Task: estimate the LDA result for Al₈P₃As₅ (Amm2, #38) (in the unit cell of Ga₈P₃As₅).
Answer: hole effective mass (harmonic mean over directions) 0.299 mₑ

Task: estimate the GGA-PBE result for yttrium monoselenide (Fm-3m, #225) (in the unit cell of YS).
Answer: bulk modulus K 133 GPa
As measured, YSe (Fm-3m) has a bulk modulus of 82 GPa (powder, high-pressure energy-dispersive XRD).

Task: estimate the MACE-MPA-0 (machine-learned potential) result for NbMoRuCo (Pmmm) (+2.4% biaxial strain in the (001) plane).
Answer: volume per atom 15 Å³ per atom

Q: What does SevenNet-l3i5 (machine-learned potential) give for HfZrN (Cmmm)?
A: The lowest optical phonon frequency at Γ (imaginary shown as negative) is 38.28 cm-1.

Task: estimate the GGA-PBE result for MgGeO₂ (C2/m, #12).
Answer: average electron effective mass 0.79 mₑ

Task: estimate the LDA result for LiNaBr₂ (P4/mmm, #123).
Answer: elastic tensor component C13 12.78 GPa, elastic tensor component C33 61.15 GPa, elastic tensor component C44 13.49 GPa, ν_H 0.253, polycrystalline longitudinal elastic wave velocity v_l 3.815 km s⁻¹ and polycrystalline transverse sound velocity 2.193 km s⁻¹

Q: What does GGA-PBE give for scandium mononitride (Fm-3m, #225) (in the unit cell of TiN) (remark: without LO-TO splitting)?
A: The ω_max(Γ) is 452 cm-1.
In experiments on ScN (Fm-3m), the highest zone-centre phonon is 340.7 cm⁻¹ (film, spectroscopic ellipsometry).

Task: estimate the GGA-PBEsol result for Zn₄LaCe (Imm2, #44) (-0.75% (001) biaxial strain).
Answer: magnetization M 0.1 μB per atom